Calculated properties

MoNiP2 (P-3m1) / PET-OMat-S (machine-learned potential) / average volume per atom: 13.5 Å³/atom
Sr$_{2}$CoMnO$_{5}$ (No. 123), under uniaxial strain of +2.4% in the [001] direction, other dimensions fixed / PBE / electronic density of states near the Fermi level (within about 0.2 eV): 0.665 states/eV per atom / spin polarisation near the Fermi level: -77.44 % / largest atomic spin magnetic moment: 3.004 μ_B / energy difference ΔE with respect to the unstrained lattice: 4.693 meV atom⁻¹ / uniaxial stress (tension positive): 5.004 GPa
NbWAl10 (P312) / revTPSS (remark: doubtful: it includes the strain energy of another functional's geometry) / enthalpy of formation: -0.19 eV per atom
Sn2C3Si3 (Cm), +1.5% uniaxial strain along [001] / PBEsol / average volume per atom: 15.2 Å³/atom
VZr$_{2}$TaSi$_{4}$ (No. 25) / PBEsol / density ρ: 6.859 g cm⁻³ / avg. NN distance r$_{NN}$: 2.632 angstrom / lattice parameter along the a axis: 3.599 angstrom / b-axis length: 7.662 angstrom / lattice parameter c: 4.624 angstrom / average distance from the V site to its 12 nearest neighbors: 2.838 angstrom
In$_{2}$PSb (No. 156) / PBE / density ρ: 5.078 g cm⁻³ / avg. NN distance r$_{NN}$: 2.661 angstrom / lattice parameter along the a axis: 4.438 angstrom / lattice parameter c: 7.329 angstrom / average distance from the Sb site to its 4 nearest neighbors: 2.814 angstrom
Au$_{3}$Ag$_{2}$In$_{2}$Sn$_{3}$ (No. 6), pressurized to 1.5 GPa / WC / electronic density of states near the Fermi level (within about 0.2 eV): 0.382 states/eV per atom
CdZn$_{3}$O$_{4}$ (No. 44) / PBEsol / enthalpy of formation: -1.28 eV per atom
MgGa2As2 (Cmmm) / PBE / calculated band-gap energy: 0.00 eV
corundum-type In2O3 (R-3c), +3% uniaxial strain along [0001] / PBE / calculated band-gap energy: 1.16 eV [observed: unstrained In2O3 (corundum type, R-3c): band gap = 3.0 eV (approximate)]
trigonal K$_{3}$NaCr$_{2}$O$_{8}$ / PBEsol / calculated E$_{g}$ (direct): 2.945 eV
Nb$_{4}$AsP$_{3}$ (No. 5), (010) biaxial strain, ε = -1% / PBEsol / longest Nb–neighbour distance in the first coordination sphere: 2.565 angstrom / ε$_{zz}$ (z normal to the (010) plane): 0.998 %
InAlPSb (No. 25), +1.2% uniaxial deformation along [001] / PBEsol+D3(BJ) / average volume per atom: 26.6 Å³/atom
NbMoGe$_{2}$Si$_{2}$ (No. 6), (001) biaxial strain, ε = +0.75% / r²SCAN / lattice parameter along the a axis: 6.347 angstrom / b-axis length: 3.416 angstrom / lattice parameter c: 8.689 angstrom / density ρ: 6.880 g cm⁻³ / avg. NN distance r$_{NN}$: 2.567 angstrom / shortest center-to-vertex distance in the Mo coordination polyhedron: 2.549 angstrom
CePbAl2O6 (R32) / SevenNet-l3i5 (machine-learned potential) / enthalpy of formation: -2.64 eV per atom
CaSrHf$_{2}$O$_{6}$ (No. 123), pressurized to 12 GPa / LDA / lattice parameter along the a axis: 3.978 angstrom / lattice parameter c: 7.955 angstrom / density ρ: 7.659 g cm⁻³ / avg. NN distance r$_{NN}$: 2.149 angstrom
Sn$_{3}$C$_{2}$Ge (No. 156) / AM05 (remark: doubtful: it includes the strain energy of another functional's geometry) / enthalpy of formation: 0.80 eV per atom
MnZn3 (Pm-3m) / PW91 (remark: not the ground state) / average volume per atom: 13.3 Å³/atom [observed: volume = 14.38 Å³/atom (diffraction)]
MgZnSe$_{2}$ (No. 160) / PET-OMAD-S+D3(BJ) (machine-learned potential) (remark: without LO-TO splitting) / highest optical phonon frequency at Γ: 306 cm-1
Ta$_{2}$Nb$_{2}$CuAgAl$_{10}$ (No. 139), (001) biaxial strain, ε = +2% / PBE / average volume per atom: 16.7 Å³/atom
GeSi5 (Pmma), at 4.5 GPa / Tersoff (force field) / average volume per atom: 19.6 Å³/atom
HfZrN$_{2}$ (No. 187), +1.6% biaxial strain in (0001), no Poisson relaxation / TPSS (remark: doubtful) / average v$_{F}$: 4.775 10⁵ m/s
NbSn$_{2}$ (No. 70), -0.5% uniaxial deformation along [010] / r²SCAN / calculated band-gap energy: 0.00 eV [observed: unstrained NbSn2 (Fddd): band gap = 0 eV (a metal, no gap)]
HfSi$_{3}$CGe$_{3}$ (No. 25), (100) biaxial strain, ε = -1% / PBEsol / longest Hf–neighbour distance in the first coordination sphere: 2.171 angstrom / ε$_{zz}$ (z normal to the (100) plane): 0.743 %
Tl$_{2}$SnPbI$_{6}$ (No. 83) / HSEsol / calculated band-gap energy: 1.58 eV
fluorite-type CoSi2 (Fm-3m) / LDA / N(E$_{F}$): 0.353 states/eV per atom / average v$_{F}$: 7.409 10⁵ m/s
YSc$_{2}$In$_{3}$N$_{6}$ (No. 12) / LDA (remark: doubtful: the k-points may have missed a band edge, or a crossing of bands) / calculated band-gap energy: 0.28 eV
NbCu (No. 221) / LAK / average volume per atom: 15.9 Å³/atom
cubic boron phosphide / PBE / average ε$_{∞}$: 9.126 / long-wavelength refractive index n$_{∞}$ averaged over polarisation directions: 3.021 / linear birefringence (e-ray index minus o-ray index): 0.000 [observed: electronic permittivity = 8.2 (zinc-blende), refractive index = 3.25 (at 589 nm)]
bcc Fe (Im-3m) / PBEsol / θ$_{D}$ from the mean sound velocity: 519.8 K [observed: Debye temperature = 464 K (single crystal, from elastic constants, from literature single-crystal elastic constants)]
niccolite (nickel arsenide), (0001) biaxial strain, ε = -3% / PBEsol / ε$_{zz}$ (z normal to the (0001) plane): 3.249 %
mercuric sulfide (No. 186), initial space group P63mc, form 1 / WC (remark: doubtful: it includes the strain energy of another functional's geometry) / enthalpy of formation: -0.20 eV per atom [observed: HgS (α (cinnabar), P3121): formation enthalpy = -58.2 kJ/mol (298 K)]